Formula & Space group & System & Theory & V/N [Å³ per atom] & measured \\
\hline
GaRuO3 & P2/c & - & r²SCAN & 10 & - \\
orthorhombic scandium manganese iridium silicide ScMn$_2$Ir$_3$Si$_3$ & Pnma & - & r²SCAN & 15 & - \\
BFeMg$_2$O$_5$ ludwigite & - & - & r2SCAN+U & 10 & - \\
Mg2Ga2PN5 & Cm & - & r2SCAN+rVV10 & 11 & - \\
monoclinic Fe$_{18}$H$_4$O$_{29}$ & C2 & - & r2SCAN+U+rVV10 & 10 & - \\
orthorhombic HHfMnSi & Pnma & spin polarisation off & r²SCAN & 11 & - \\
triclinic copper zirconium oxide Cu$_3$ZrO$_5$ & P$\bar{1}$ & - & r²SCAN & 11 & - \\
tetragonal germanium dioxide & I4$_1$/amd & - & r²SCAN & 10 & GeO2 (P42/mnm): volume = 9.21 Å³/atom (diffraction) \\
ScTi2N2 & Immm & - & r²SCAN & 12 & - \\
triclinic bismuth scandium oxide BiScO$_2$ & P$\bar{1}$ & - & r2SCAN+rVV10 & 17 & - \\
triclinic Ga$_2$O$_5$Se & P1 & - & r2SCAN+rVV10 & 13 & - \\
monoclinic AlFeGaN$_4$Sc & Cm & - & r²SCAN & 11 & - \\